crystal & symmetry & system & theory & remark & result & expt. \\
\hline
BaGe & Cmcm & - & PET-OMAD-S (machine-learned potential) & - & formation energy -0.61 eV/atom & - \\
MnFeCo & I4mm, no. 107 & - & WC & - & density of states within about 0.2 eV of the Fermi level 1.190 states/eV per atom; mean Fermi velocity 2.793 10⁵ m/s; spin polarisation near the Fermi level 30.74 %; largest spin moment on one atom 2.249 μB & - \\
Pt$_{4}$Pd$_{2}$GeSi$_{2}$ & Immm, no. 71 & +3% [010] uniaxial strain & PBEsol & - & density of states within about 0.2 eV of the Fermi level 0.322 states/eV per atom; energy relative to the unstrained cell 5.549 meV/atom; uniaxial stress, positive in tension 3.762 GPa & - \\
In$_{2}$Ga$_{2}$P$_{3}$Sb & Amm2, no. 38 & - & MACE-MPA-0 (machine-learned potential) & - & lowest optical phonon at the zone centre (negative if imaginary) 45.83 cm⁻¹ & - \\
TlAlCl$_{4}$ & I4/mcm, no. 140 & - & PET-MAD-S 1.6 (machine-learned potential) & - & formation energy -1.51 eV/atom & - \\
TiCrC$_{2}$ & Fd$\bar{3}$m, no. 227 & - & PBE & - & density 5.542 g/cm³; mean distance to the nearest neighbour 2.083 Å; lattice constant a 8.406 Å & - \\
CoRuSi2 & P4mm & - & PBE & - & density 7.254 g/cm³; mean distance to the nearest neighbour 2.337 Å; lattice constant a 3.079 Å; lattice constant c 5.218 Å; mean distance from the Ru site to its 6 nearest neighbours 2.481 Å & - \\
MgBi2CrO6 & R3 & - & PBE+U & - & calculated gap between filled and empty bands at the mesh's k-points, which can be wider than the band gap (0 if under 0.1 eV) 0.00 eV & - \\
GeSe & - & sheet, -1% biaxial strain in its plane & PBEsol & - & electron affinity 3.39 eV & - \\
Ti$_{2}$CrMoAl$_{12}$ & P4/mmm, no. 123 & - & PET-OMat-S (machine-learned potential) & - & shear modulus (Hill average) 80.73 GPa; Young's modulus (Hill average) 194.3 GPa; elastic constant C11 178.4 GPa; elastic constant C12 87.83 GPa; elastic constant C13 55.99 GPa; elastic constant C33 228.3 GPa & - \\
WReS4 & P-6m2 & - & PBE & - & density of states within about 0.2 eV of the Fermi level 0.492 states/eV per atom; spin polarisation near the Fermi level 25.38 %; largest spin moment on one atom 0.496 μB & - \\
BaMn$_{2}$As$_{2}$ & I4/mmm, no. 139 & (110)-plane biaxial strain: +3% & r2SCAN & - & largest spin moment on one atom 3.708 μB & unstrained BaMn2As2 (tetragonal ThCr2Si2-type, I4/mmm): ordered moment = 3.88 μB (for Mn, 10 K, neutron powder diffraction) \\
NiCuAl$_{2}$ & P4/mmm, no. 123 & (100) plane strained biaxially by +1%, remaining dimensions unchanged & PBE & - & calculated band gap 0.00 eV & - \\
HfZrNbN$_{3}$ & P$\bar{3}$m1, no. 164 & (0001)-plane biaxial strain: -3% & PBE & - & density of states within about 0.4 eV of the Fermi level 0.317 states/eV per atom & - \\
ordered Mg$_{0.5}$Zn$_{0.5}$Se & R$\bar{3}$m, no. 166 & at a pressure of 1 GPa & LDA & doubtful; without LO-TO splitting & highest zone-center phonon frequency 286 cm-1 & - \\
β-Mg$_{2}$P$_{2}$O$_{7}$ & C2/m, no. 12 & (001)-plane biaxial strain: -1.6% & PBEsol & - & longest distance from P to its first shell of neighbours 1.573 Å; strain normal to the (001) plane 1.385 % & - \\
WAl & P4/mmm, no. 123 & - & EAM (force field) & doubtful: it relaxed to a cell whose proportions differ from the given one's by over 8% & volume 17.4 Å³/atom & - \\
TiWN$_{2}$ & R$\bar{3}$m, no. 166 & - & LAK & - & density of states within about 0.2 eV of the Fermi level 0.501 states/eV per atom; mean Fermi velocity 6.051 10⁵ m/s & - \\
open-framework Si (Si24) & - & -3.6% [010] uniaxial strain & SCC-DFTB (tight binding) & - & hole mass (harmonic mean over directions) 0.384 m_e; energy relative to the unstrained cell 16.55 meV/atom; uniaxial stress, positive in tension -6.679 GPa & unstrained Si (phase not stated): hole mass = 0.16 m_e (smallest effective mass) \\
MoCr$_{3}$O$_{8}$ & Pm, no. 6 & - & PBE & - & net magnetic moment 0.61 μB/atom & - \\
CsKBrI & P4mm, no. 99 & (100) plane strained biaxially by +2%, remaining dimensions unchanged & HSE06@PBE & - & calculated smallest direct gap 4.942 eV & - \\
MgCd$_{2}$HgS$_{4}$ & P1, no. 1 & P1 ordering, 56% unlike pairs & MACE-MPA-0 (machine-learned potential) & - & energy relative to the Cm order -0.580 meV/atom & - \\
Ta$_{2}$Mo$_{2}$O$_{11}$ & R$\bar{3}$m, no. 166 & at a pressure of 2 GPa & PBE+D3(BJ) & - & lowest optical phonon at the zone centre (negative if imaginary) -28.07 cm⁻¹ & - \\
ZrNbSi$_{2}$ & Pmmm, no. 47 & - & RPBE & - & formation energy -0.41 eV/atom & - \\